Formula	Symmetry	Case	experimental value	Functional	Remark	Result
HfNbC$_2$	#12	-	-	DFT-r2SCAN	-	computed electronic band gap 0.00 eV
Nd$_4$O$_4$Se$_3$	#38	-	band gap = 1.87 eV (diffuse reflectance), optical gap = 1.9 eV (roughly, at an unstated temperature, by diffuse reflectance)	DFT-HSE06	4f levels left out	computed minimum direct energy gap 2.24 eV; computed fundamental gap including spin–orbit effects 2.16 eV
CaZnSiO4·H2O	Cc	-	-	DFT-PBEsol	-	formation enthalpy -2.19 eV/atom
ZrS2	R-3m	-	ZrS2 (1T, P-3m1): band gap = 1.68 eV	DFT-HSE06	-	computed minimum direct energy gap 2.39 eV; computed fundamental gap including spin–orbit effects 1.74 eV
W31Pd	Fm-3m	-	-	DFT-r2SCAN	-	formation enthalpy 0.05 eV/atom
Cu$_{11}$In$_9$ (3 1 0)	#10	-	-	DFT-r2SCAN	-	specific surface energy 0.93 J/m^2
Ag$_5$Au$_2$Al (0 2 1)	#55	-	-	DFT-r2SCAN	-	specific surface energy 1.04 J/m^2
Bi$_2$O$_2$Te	#139	species: O2	-	DFT-r2SCAN	-	ΔE for O$_2$ release 4.30 eV per molecule; first-step weight loss due to O$_2$ release 5.5 %
zinc-blende CdS	F-43m	neutral Cd vacancy, Cd-rich	-	r2SCANh	-	energy of formation 4.49 eV
zinc-blende CdTe (1 1 0)	#216	-	ionisation energy = 5.78 eV ((110) face, photothreshold)	r2SCAN+rVV10	-	valence band maximum below the vacuum level 5.52 eV
ordered Hf$_{0.8}$Zr$_{0.2}$N	#87	La at infinite dilution	-	DFT-r2SCAN	-	solution enthalpy ΔH$_{sol}$ of lanthanum -0.20 eV; solution energy of La at the solubility limit 1.45 eV; change in supercell volume due to one La atom 11.0 Å3
MnGa$_7$Ta$_8$F$_{48}$	#1	-	-	DFT-HSE06	-	computed electronic band gap 1.67 eV
CdZn3Se4	P-43m	-	-	G0W0 from r2SCAN	-	computed E$_g$,dir − E$_g$ (G0W0, no excitonic effects) 0.00 eV
Gd$_2$C (0001)	#166	-	-	r2SCAN+rVV10	-	specific surface energy 0.76 J/m^2
Si$_2$(CN$_2$)N$_2$	#5	without spin polarization	-	r2SCAN+rVV10	-	computed minimum direct energy gap 5.18 eV
SbSiTe3	#148	-	-	DD-r2SCANH with spin-orbit coupling	-	energy by which the lowest direct gap exceeds the band gap with the DD-r2SCANH functional 0.01 eV